Calculations on PdNi2 in P-3m1 (+2% uniaxial strain along [0001]) with PBEsol (remark: doubtful) yield a spin polarisation of the electronic states near the Fermi level of -76.58 %.

With PBEsol, we obtain for Mn₅Si₃ in P6₃/mcm, no. 193 (on the lattice of Nb5Si3) a spin polarisation of the electronic states near the Fermi level of -27.06 % and a largest atomic spin magnetic moment of 3.091 μB.

Calculations on La₂CoAlO₆ in P4/mmm, no. 123 (+2% biaxial strain in the (100) plane) with PBE (remark: doubtful: the k-mesh, or the interpolation on it, may be too coarse) yield a spin polarisation of the electronic states near the Fermi level of -38.56 % and a largest atomic spin magnetic moment of 0.217 μB.

With PBE, we obtain for BiRuO₃ in R3m, no. 160 (remark: doubtful) a spin polarisation of the electronic states near the Fermi level of -45.74 %.

With PBE, we obtain for Mn₂Co₂N in Cmmm, no. 65 (+1.5% uniaxial strain along [100]) (remark: doubtful) a spin polarisation of the electronic states near the Fermi level of 25.55 %.

Calculations on CeIr₃B₂ in P6/mmm, no. 191 (on the lattice of LuIr3B2) with PBEsol yield a spin polarisation of the electronic states near the Fermi level of 38.66 % and a largest atomic spin magnetic moment of 0.413 μB.

Calculations on VSnSe4 in P-3m1 with LDA yield a spin polarisation of the electronic states near the Fermi level of 60.04 % and a largest atomic spin magnetic moment of 1.179 μB.

With r2SCAN+rVV10, we obtain for double perovskite Ba₂CoWO₆ (+1.5% biaxial strain in the (001) plane, other dimensions held) a spin polarisation of the electronic states near the Fermi level of -100 % and a largest atomic spin magnetic moment of 2.705 μB. In the lab, unstrained Ba2CoWO6 (cubic double perovskite, rock-salt ordered, Fm-3m) shows an ordered moment of 2 μB (powder, for Co, 2 K, neutron diffraction).

Calculations on Fe2CoPd3Ni2 in Pmmm with LDA yield a spin polarisation of the electronic states near the Fermi level of -54.63 % and a largest atomic spin magnetic moment of 2.853 μB.

With LDA, we obtain for Fe₅Co₃B₄ in Cm, no. 8 a spin polarisation of the electronic states near the Fermi level of -16.38 % and a largest atomic spin magnetic moment of 1.646 μB.

With PBE, we obtain for Ba₂RuSnO₆ in P4/mmm, no. 123 (remark: doubtful) a spin polarisation of the electronic states near the Fermi level of -34.16 % and a largest atomic spin magnetic moment of 1.385 μB.

With PBE, we obtain for C15 HfCo2 in Fd-3m (spins ferromagnetic) (remark: doubtful) a spin polarisation of the electronic states near the Fermi level of -34.67 %.

With revTPSS, we obtain for DyNbS₄ in I4̄m2, no. 119 (at 3 GPa) a spin polarisation of the electronic states near the Fermi level of -91.19 % and a largest atomic spin magnetic moment of 4.641 μB.

Calculations on AgCo₃InBi in P6̄m2, no. 187 with PBE yield a spin polarisation of the electronic states near the Fermi level of -71.69 % and a largest atomic spin magnetic moment of 1.480 μB.

With r2SCAN, we obtain for CrMoN₂ in P3̄m1, no. 164 (P-3m1 order with 62% unlike pairs) a spin polarisation of the electronic states near the Fermi level of 4.50 %.

Calculations on Ba₂RuTaO₆ in Fm3̄m, no. 225 with LDA (remark: doubtful) yield a spin polarisation of the electronic states near the Fermi level of -23.06 % and a largest atomic spin magnetic moment of 0.393 μB.

Calculations on magnetite (ferroferric oxide) (+1.6% biaxial strain in the (001) plane) with PBEsol (remark: doubtful: the average over energy may be far from the value at the Fermi level itself, and can even change the other way) yield a spin polarisation of the electronic states near the Fermi level of -74.39 %.

With PBEsol, we obtain for Al₅Co₂MnPtNi in Pm, no. 6 a spin polarisation of the electronic states near the Fermi level of -7.03 % and a largest atomic spin magnetic moment of 1.145 μB.

With PBEsol, we obtain for SiTiN in Pmn2₁, no. 31 a spin polarisation of the electronic states near the Fermi level of -13.46 %, a largest atomic spin magnetic moment of 0.397 μB, a Drude plasma energy ħω_p averaged over directions of 2.670 eV and a ρ0λ averaged over transport directions of 16.04 10⁻¹⁶ Ω m².

Calculations on VAlO₃ in R3̄, no. 148 with revPBE yield a spin polarisation of the electronic states near the Fermi level of 100 % and a largest atomic spin magnetic moment of 1.761 μB.

With LDA, we obtain for LiMnNbO₄ in Imma, no. 74 (remark: not the ground state; doubtful) a spin polarisation of the electronic states near the Fermi level of -1.90 %.

With PBEsol, we obtain for ordered Na₀.₅Li₀.₅FeSb in P4mm, no. 99 (remark: doubtful) a spin polarisation of the electronic states near the Fermi level of 31.54 %.

Calculations on cobalt aluminide in Pm3̄m, no. 221 (on the lattice of RhAl) with rSCAN (remark: doubtful) yield a spin polarisation of the electronic states near the Fermi level of -14.35 %.

Calculations on MoFeNi in P3m1, no. 156 with PBEsol (remark: doubtful) yield a spin polarisation of the electronic states near the Fermi level of -30.19 %.

With PBEsol, we obtain for CuWN2 in P63/mmc a spin polarisation of the electronic states near the Fermi level of -51.70 % and a largest atomic spin magnetic moment of 0.344 μB.

With PBE+D2, we obtain for V₃S₄Se₂ in P3̄m1, no. 164 (+1.5% uniaxial strain along [11-20], other dimensions held) a spin polarisation of the electronic states near the Fermi level of 0.66 % and a largest atomic spin magnetic moment of 0.279 μB.

With LDA, we obtain for SbFeO₃ in R3c, no. 161 (spins ferromagnetic) a spin polarisation of the electronic states near the Fermi level of -59.26 % and a largest atomic spin magnetic moment of 1.975 μB.

With PBE, we obtain for AuBe5-type HfNi₅ (-3% uniaxial strain along [110]) (remark: doubtful) a spin polarisation of the electronic states near the Fermi level of -12.91 % and a largest atomic spin magnetic moment of 0.160 μB.

Calculations on Ru₃HgC in Pm3̄m, no. 221 (-3% uniaxial strain along [110], other dimensions held) with PBE (remark: doubtful) yield a spin polarisation of the electronic states near the Fermi level of -5.38 % and a largest atomic spin magnetic moment of 0.035 μB.

Calculations on Na2ZnVO4 in P-6m2 with PBE (remark: doubtful) yield a spin polarisation of the electronic states near the Fermi level of -16.60 % and a largest atomic spin magnetic moment of 0.246 μB.

With AM05, we obtain for WVN₂ in P4/mmm, no. 123 (on the lattice of ZrVN2) (remark: doubtful) a spin polarisation of the electronic states near the Fermi level of 27.47 % and a largest atomic spin magnetic moment of 1.084 μB.

With optB88-vdW, we obtain for β-H₂CoO₂ a spin polarisation of the electronic states near the Fermi level of -99.92 % and a largest atomic spin magnetic moment of 2.616 μB.